{"formula": "HfW2O6", "sg": "#14", "xc": "r2SCAN+rVV10", "volume [Å³ per atom]": 11.4}
{"formula": "Bi4Se5", "sg": "#164", "xc": "r2SCAN+rVV10", "volume [Å³ per atom]": 29.5}
{"formula": "ZnScO", "sg": "#147", "xc": "r²SCAN", "volume [Å³ per atom]": 13.8}
{"formula": "Sc2Si", "sg": "#129", "xc": "r²SCAN", "volume [Å³ per atom]": 20.3}
{"formula": "TiCrSn4", "sg": "#180", "xc": "r²SCAN", "volume [Å³ per atom]": 21.8}
{"formula": "Ag2ZnPtS4", "sg": "R-3m", "xc": "r2SCAN+rVV10", "volume [Å³ per atom]": 17.3}
{"formula": "Lu3MgZrN5", "sg": "#8", "xc": "r²SCAN", "volume [Å³ per atom]": 12.6}
{"formula": "SnGeC", "sg": "#2", "xc": "r²SCAN", "volume [Å³ per atom]": 22.3}
{"formula": "coesite (SiO2)", "xc": "r²SCAN", "volume [Å³ per atom]": 11.5, "expt.": "volume 11.39 Å³/atom (diffraction)"}
{"formula": "Au2MoS4", "sg": "#82", "xc": "r2SCAN+rVV10", "volume [Å³ per atom]": 23.8}
{"formula": "InAlO", "sg": "#6", "xc": "r²SCAN", "volume [Å³ per atom]": 16.1}
{"formula": "cubic perovskite BaRuO3", "sg": "#221", "xc": "r²SCAN", "volume [Å³ per atom]": 12.9, "expt.": "BaRuO3 (R-3m): volume 13.78 Å³/atom (diffraction)"}
{"formula": "Ba3WInP4", "sg": "P21/c", "xc": "r²SCAN", "volume [Å³ per atom]": 33.0}
{"formula": "Hf2Ni5N", "sg": "#6", "xc": "r²SCAN", "volume [Å³ per atom]": 12.0}
{"formula": "ordered Na0.5Li1.5S", "sg": "#164", "xc": "r²SCAN", "volume [Å³ per atom]": 15.8}
{"formula": "TiIrF5", "sg": "P4/m", "xc": "r2SCAN+U", "volume [Å³ per atom]": 18.0}
{"formula": "cristobalite-type BAsO4", "xc": "r2SCAN+rVV10", "volume [Å³ per atom]": 11.2, "expt.": "volume 11.26 Å³/atom (diffraction)"}
{"formula": "Li3YMn2Zr2N6", "sg": "#156", "xc": "r²SCAN", "volume [Å³ per atom]": 11.4}
{"formula": "Cs4MnFe3O8", "sg": "#84", "xc": "HSE", "volume [Å³ per atom]": 18.6}
{"formula": "MnRuCu3As", "sg": "#156", "xc": "r²SCAN", "volume [Å³ per atom]": 13.2}
{"formula": "Y3Rh2Sb3", "sg": "#12", "xc": "r²SCAN", "volume [Å³ per atom]": 23.7}
{"formula": "B9C3F15", "sg": "R-3", "xc": "rev-vdW-DF2", "volume [Å³ per atom]": 12.8}
{"formula": "ScNbFe2SiP", "sg": "#129", "xc": "r²SCAN", "volume [Å³ per atom]": 14.3}
{"formula": "Na7In2IO10", "sg": "#12", "xc": "r²SCAN", "volume [Å³ per atom]": 12.4}